We ran PBEsol on Ag2BiGaSe4 (P1) (ordered P1 structure) and found that its cell volume per atom is 21.7 A^3/atom.
We ran GFN1-xTB (tight binding) on WTi2S2Se4 (P3m1) (remark: doubtful: it relaxed to a cell whose proportions differ from the given one's by over 8%) and found that its cell volume per atom is 18.3 A^3/atom.
When CS2 (Pbcn) (under 2 GPa) is calculated with rVV10, the cell volume per atom is 21.8 A^3/atom.
When In2Al3PAs4 (Imm2) is calculated with WC, the cell volume per atom is 24.8 A^3/atom.
We ran SevenNet-l3i5 (machine-learned potential) on KAgHgS2 (C2/m) (biaxially strained by -3% in the (010) plane) and found that its cell volume per atom is 27.4 A^3/atom.
We ran vdW-DF3-opt1 on AuCuZn2 (Pmmn) (-2.4% biaxial strain in the (001) plane) and found that its cell volume per atom is 13.8 A^3/atom. Experimentally, unstrained AuCuZn2 (Fm-3m) has a volume of 14.26 Å³/atom (diffraction).
When Na3TaF8 (C2/c) (under 6 GPa) is calculated with r2SCAN, the cell volume per atom is 11.0 A^3/atom. When Na3TaF8 (C2/c) at ambient pressure is measured, the volume is 12.42 Å³/atom (diffraction).
When Cd2ScBiO6 (R3) is calculated with r2SCAN, the cell volume per atom is 13.1 A^3/atom.
When HfZr2N (Cmc21) is calculated with r2SCAN, the cell volume per atom is 17.9 A^3/atom.
When Ga2AlB2P5 (R3m) (R3m order with 14% unlike pairs) is calculated with PET-OMAD-S (machine-learned potential), the cell volume per atom is 16.5 A^3/atom.
We ran PET-MAD-S 1.6+D3(BJ) (machine-learned potential) on C10H10F6ClN2P (C2/m) and found that its cell volume per atom is 11.5 A^3/atom.
We ran PBEsol on LaCoGaSi (Cmcm) and found that its cell volume per atom is 18.2 A^3/atom.
When Na2YSbO4 (P2/m) is calculated with r2SCAN, the cell volume per atom is 14.0 A^3/atom.
We ran PBEsol on Ag5PO4F2 (Amm2) (+3% uniaxial strain along [100]) and found that its cell volume per atom is 13.6 A^3/atom.
When Ba3LaAg4 (R-3m) is calculated with r2SCAN, the cell volume per atom is 32.0 A^3/atom.
We ran HSE06 on La3Pt2AuIn3 (P-62m) and found that its cell volume per atom is 24.4 A^3/atom.